Computed values

At the r2SCAN+rVV10 level, ScGe₂BiS₅ (No. 160) (remark: doubtful: the result may have an error that comes from the set-up or the analysis) shows a mean first-shell distance at the S site of 2.645 angstrom. At the DFT (PBEsol) level, In4GaAlN6 (P3) (+1.5% shear strain between [11-20] and [1-100]) shows an energy relative to the unstrained structure of 0.660 meV atom⁻¹ and a shear stress τ of 1.017 GPa. At the r2SCAN meta-GGA level, In₂Ga₂Al₂PN₅ (No. 5) shows a unit-cell parameter a of 6.751 angstrom, a unit-cell parameter b of 28.59 angstrom, a cell length c of 4.783 angstrom, a calculated density of 5.320 g/cm^3, an average nearest-neighbor distance of 2.004 angstrom and a ∠(a, c) of the conventional cell of 134.9 deg. At the WC level, Ta4Pd (I4/m) (at 5 GPa) shows a mean density of states in a window of roughly ±0.2 eV centred on EF of 0.888 states/eV per atom. According to DFT (PBEsol), Mo₂Ir₃Co₃ (No. 6) (+1% uniaxial deformation along [100]) has a net magnetic moment μ of 0.1 Bohr magnetons per atom. According to DFT (PBEsol), NbRuCoAl (F-43m) has a mean density of states in a window of roughly ±0.2 eV centred on EF of 0.559 states/eV per atom, an average electron speed at the Fermi level of 2.880 10⁵ m/s, a spin polarization around the Fermi energy of 66.96 %, a Hill shear modulus of 84.00 GPa, a Hill Young's modulus EH of 224.1 GPa and a C11 of 296.3 GPa. At the PET-MAD-S 1.6 (machine-learned potential) level, B2 HfRu (No. 221) (+3% uniaxial deformation along [111]) (remark: without LO-TO splitting) shows a highest Γ-point phonon frequency of 158 cm⁻¹. At the DFT (PBEsol) level, CoPd₃ (No. 129) shows a net magnetic moment μ of 0.6 Bohr magnetons per atom. When CoPd3 (alloy, Fm-3m) is measured, the saturation moment per atom is 0.85 μB (magnetic induction). At the r2SCAN meta-GGA level, SrMnIrAs2 (F222) shows a volume of 20 A^3/atom. According to MACE-MPA-0 (machine-learned potential), Ag₅Pd₃ (No. 10) has a frequency of the lowest Γ-point optical mode (negative values denote imaginary frequencies) of 73.87 cm⁻¹. According to r2SCAN meta-GGA, Mg₅Zn₃S₈ (No. 6) has a formation enthalpy of -1.4 eV atom⁻¹. At the RPA@r2SCAN level, spinel dilithium molybdate shows a formation enthalpy of -2.2 eV atom⁻¹. When Li2MoO4 (R-3) is measured, the formation enthalpy is -1520 kJ/mol, or -2.251 eV/atom (298.15 K, National Bureau of Standards evaluation of thermochemical measurements). At the SevenNet-l3i5 (machine-learned potential) level, Cs₂YScS₄ (No. 164) shows a formation enthalpy of -1.8 eV atom⁻¹. According to rVV10, C14H24Sn2 (C2/m) (remark: doubtful) has a CBM effective mass of 2.29 m_e. At the BLYP level, iron diboride (No. 191) (remark: doubtful: it relaxed to a cell whose proportions differ from the given one's by over 8%) shows a mean density of states in a window of roughly ±0.2 eV centred on EF of 1.004 states/eV per atom, an average electron speed at the Fermi level of 2.048 10⁵ m/s, a spin polarization around the Fermi energy of -59.32 % and a largest atomic spin magnetic moment of 0.889 Bohr magnetons. At the r2SCAN+rVV10 level, Pb3CdSe4 (Amm2) (at 1 GPa) shows an optical absorption threshold at 10 per micron of 1.720 eV, a reflectance at 589 nm of 47.62 %, a refractive index at 589 nm of 4.906, a refractive index at 193 nm of 1.045 and an absorption index k at 193 nm of 1.815. According to DFT (PBEsol), Sr₃Fe₂PbO₉ (No. 164) has a volume of 12 A^3/atom. According to DFT (PBEsol), BeMg₂Se₂Te (No. 156) has a calculated density of 3.814 g/cm^3, an average nearest-neighbor distance of 2.430 angstrom, a unit-cell parameter a of 4.114 angstrom, a cell length c of 10.19 angstrom and an average distance from the Mg site to its 4 nearest neighbors of 2.579 angstrom. At the r2SCAN+D3(BJ) level, TiNb₃S₈ (No. 164) (-3% biaxial strain parallel to (0001)) shows a volume of 18 A^3/atom. According to rev-vdW-DF2, beta-vanadia (+2% uniaxial deformation along [010]) has a hole effective mass (harmonic mean over directions) of 2.436 m_e, an energy relative to the unstrained structure of 3.132 meV atom⁻¹ and a uniaxial tensile stress (negative in compression) of 4.422 GPa. At the HSE06 hybrid DFT level, VZrS₂Se₂ (No. 164) (under 3 GPa pressure) shows a theoretical E_gap of 0.0 eV. At the MACE-MPA-0 (machine-learned potential) level, Cd₃AsCl₂Br (No. 6) (remark: without LO-TO splitting) shows a highest Γ-point phonon frequency of 235 cm⁻¹. According to DFT-LDA, La₂CoGa₈ (No. 123) (-2% uniaxial deformation along [100]) has a mean density of states in a window of roughly ±0.4 eV centred on EF of 0.427 states/eV per atom. According to HSE06 hybrid DFT, MgLu₂SiSe₆ (No. 148) has a theoretical lowest direct bandgap of 1.404 eV. According to DFT (PBEsol), Fe₂PdMn₆ (No. 12) (remark: not the ground state; doubtful) has a minimum first-shell coordination distance d_min of Mn of 2.373 angstrom and a longest Mn bond length in the first coordination shell of 2.775 angstrom. According to HSE06 hybrid DFT, UPdAs₂ (No. 129) has a net magnetic moment μ of 0.4 Bohr magnetons per atom. At the DFT (PBEsol) level, V₅MnCo₄ (No. 123) shows a frequency of the lowest Γ-point optical mode (negative values denote imaginary frequencies) of 78.99 cm⁻¹. According to DFT-LDA, SrMgPF (No. 129) has a volume of 19 A^3/atom. According to r2SCAN meta-GGA, palladium monosilicide (No. 12) has a volume of 15 A^3/atom. Measurements on PdSi (Pnma) find a volume of 14.65 Å³/atom (diffraction). According to MACE-MPA-0 (machine-learned potential), ScNi2Ga (Cmcm) has a formation enthalpy of -0.5 eV atom⁻¹. At the DFT-LDA level, Mg₆NiGa₂ (No. 189) shows a volume of 18 A^3/atom. At the SCAN+rVV10 level, Co₂Ag₃Ir₃ (No. 38) shows a mean density of states in a window of roughly ±0.2 eV centred on EF of 0.931 states/eV per atom, a spin polarization around the Fermi energy of -1.02 % and a largest atomic spin magnetic moment of 2.029 Bohr magnetons.